1. SiS2 (Fd-3m, cubic): Boltzmann equation in r2SCAN share of the lattice thermal conductivity that is tunnelling between modes at 300 K by the Boltzmann equation in r2SCAN 3.24 %, ratio of the best direction's lattice thermal conductivity to the worst's at 300 K by the Boltzmann equation in r2SCAN 1.00, lattice thermal conductivity in its worst direction at 300 K by the Boltzmann equation in r2SCAN 12.39 W/(m K), mean width of the phonons, as a share of their frequency, at 300 K by the Boltzmann equation in r2SCAN 1.06 %, mean lattice thermal conductivity in r2SCAN at 300 K 12.39 W/(m K)
2. L21 SmCu2In: r²SCAN phonon-limited resistivity at 300 K along the best direction in r2SCAN, with any correction for spin-orbit coupling 20.53 μΩ cm
3. Zr3Co8Ga (R3m, rhombohedral): r²SCAN shear modulus 45 GPa, Young's modulus 123 GPa
4. La3InO6 (Cmc21, orthorhombic): r²SCAN lattice thermal conductivity along a at 300 K by the Boltzmann equation in r2SCAN 3.00 W/(m K), lattice thermal conductivity along b at 300 K by the Boltzmann equation in r2SCAN 2.64 W/(m K), lattice thermal conductivity along c at 300 K by the Boltzmann equation in r2SCAN 3.87 W/(m K), free path beyond which half of the heat is carried at 300 K by the Boltzmann equation in r2SCAN 43.6 nm, mean lattice thermal conductivity with one isotope of each element at 300 K by the Boltzmann equation in r2SCAN 3.17 W/(m K), share of the heat-carrying phonons' scattering that is by four-phonon collisions at 300 K by the Boltzmann equation in r2SCAN 6.8 %
5. ordered InAs0.25P0.75 (Amm2, orthorhombic): r²SCAN lattice thermal conductivity in its best direction at 300 K by the Boltzmann equation in r2SCAN 37.71 W/(m K)
6. DyAuIn (P-62m, hexagonal), gap: HSE06, wavelength: 193, period: 100, width: 30, height: 150: PBEsol, with independent particles film's refractive index n at 193 nm 1.24, film's extinction coefficient k at 193 nm 1.84
7. Zr4Pd2N (Fd-3m, cubic): r²SCAN density 8.08 g/cm³, energy above competing phases 0 meV/atom, cohesive energy 6.12 eV/atom, states at Fermi level 0.64 per eV per atom
8. Al2SiTe (I-42d, tetragonal): r2SCAN+rVV10 density 3.32 g/cm³, energy above competing phases 41 meV/atom, cohesive energy 3.88 eV/atom
9. BaCa2Sb2 (P-3m1, trigonal): r2SCAN+rVV10 volume 38 Å³/atom
10. Cu2SiS3 (Cmc21, orthorhombic): HSE calculated least direct gap 2.63 eV; vs measured: Cu2SiS3 (Cc): band gap 2.56 eV (powder)
11. HoNiCu4 (P-6m2), (30-31) surface, no spin: r²SCAN surface energy 1.7 J/m2
12. MnTi3Se6 (R-3), (0001) surface: r²SCAN work function 4.0 eV